[HISS] LaZnSn2 [P4/nmm, No. 129] (remark: without LO-TO splitting): highest-frequency Γ mode without LO–TO splitting = 174 cm^-1
[MACE-MPA-0 (machine-learned potential)] Ce3CrN [Pm-3m, No. 221], on the lattice of Ce3AlN (remark: without LO-TO splitting): highest-frequency Γ mode without LO–TO splitting = 362 cm^-1
[GGA-PBEsol] C15 TaV2 [Fd-3m], -1% uniaxial strain along [110] (remark: without LO-TO splitting): highest-frequency Γ mode without LO–TO splitting = 373 cm^-1
[MACE-MPA-0 (machine-learned potential)] K3AlGa2O6 [C2/m] (remark: without LO-TO splitting): highest-frequency Γ mode without LO–TO splitting = 546 cm^-1
[PET-OMAD-S (machine-learned potential)] Ta2InC [R3m] (remark: without LO-TO splitting): highest-frequency Γ mode without LO–TO splitting = 670 cm^-1
[GGA-PBEsol] cubic BaZrO3 [Pm-3m] (remark: without LO-TO splitting): highest-frequency Γ mode without LO–TO splitting = 503 cm^-1; vs measured: highest zone-centre phonon = 516 cm⁻¹ (cubic perovskite, single crystal, infrared reflectivity with Kramers-Kronig analysis)
[GGA-PBEsol] corundum-type V2O3 [R-3c], +2.4% uniaxial strain along [0001] (remark: doubtful; without LO-TO splitting): highest-frequency Γ mode without LO–TO splitting = 616 cm^-1
[r²SCAN] BaCaH2O2At2 [Cm, No. 8] (remark: without LO-TO splitting): highest-frequency Γ mode without LO–TO splitting = 3761 cm^-1
[HSE] SrPbC4N4S4 [C2, No. 5], on the lattice of BaPbC4N4S4 (remark: without LO-TO splitting): highest-frequency Γ mode without LO–TO splitting = 2174 cm^-1
[r²SCAN] K2AgSb [Cmcm], -2.25% uniaxial strain along [100] (remark: without LO-TO splitting): highest-frequency Γ mode without LO–TO splitting = 191 cm^-1
[GGA-PBEsol] AgCoPd2As2 [P-4m2, No. 115] (remark: without LO-TO splitting): highest-frequency Γ mode without LO–TO splitting = 231 cm^-1
[HISS+SOC] greenockite (cadmium monosulfide) (remark: without LO-TO splitting): highest-frequency Γ mode without LO–TO splitting = 308 cm^-1; vs measured: CdS (F-43m): highest zone-centre phonon = 246 cm⁻¹ (film, 4.1 nm, 100 K, in situ resonant Raman)
[SevenNet-l3i5 (machine-learned potential)] Sr6Bi3IBr2 [C2/m] (remark: without LO-TO splitting): highest-frequency Γ mode without LO–TO splitting = 122 cm^-1
[GGA-PBEsol] Ba2Zn4Bi3P [C222], -1.5% biaxial strain in the (001) plane (remark: without LO-TO splitting): highest-frequency Γ mode without LO–TO splitting = 221 cm^-1
[MACE-MPA-0 (machine-learned potential)] B2AsN [P-4m2, No. 115] (remark: doubtful: it relaxed to a cell whose proportions differ from the given one's by over 8%; without LO-TO splitting): highest-frequency Γ mode without LO–TO splitting = 773 cm^-1
[GGA-PBEsol] MgHfF6 [C2/m, No. 12], on the lattice of MgTiF6 (remark: without LO-TO splitting): highest-frequency Γ mode without LO–TO splitting = 667 cm^-1
[rVV10] perfluoromethane phase II, at 4 GPa (remark: without LO-TO splitting): highest-frequency Γ mode without LO–TO splitting = 1228 cm^-1
[r²SCAN] LiLa2AuO2Se2 [P-4m2, No. 115], +1.6% biaxial strain in the (001) plane (remark: without LO-TO splitting): highest-frequency Γ mode without LO–TO splitting = 427 cm^-1
[GGA-PBEsol] Pb3GeSSe3 [Cm] (remark: without LO-TO splitting): highest-frequency Γ mode without LO–TO splitting = 197 cm^-1
[r²SCAN] Ra3Sr3Se2O4 [P-1, No. 2], on the lattice of Ra3Sr3S2O4 (remark: without LO-TO splitting): highest-frequency Γ mode without LO–TO splitting = 391 cm^-1
[HSE12s] Ti2CuGe [P4/mmm, No. 123], on the lattice of Ti2CuSn (remark: without LO-TO splitting): highest-frequency Γ mode without LO–TO splitting = 276 cm^-1
[GGA-PBEsol] CuNb2Sb3 [P-4m2, No. 115], +0.75% uniaxial strain along [001] (remark: without LO-TO splitting): highest-frequency Γ mode without LO–TO splitting = 226 cm^-1
[PET-OMAD-S (machine-learned potential)] HfZrMoN2 [R3m] (remark: without LO-TO splitting): highest-frequency Γ mode without LO–TO splitting = 562 cm^-1
[PET-OMat-S (machine-learned potential)] Y2Sc2Se3S [Pm], -3% biaxial strain in the (001) plane, other dimensions held (remark: without LO-TO splitting): highest-frequency Γ mode without LO–TO splitting = 344 cm^-1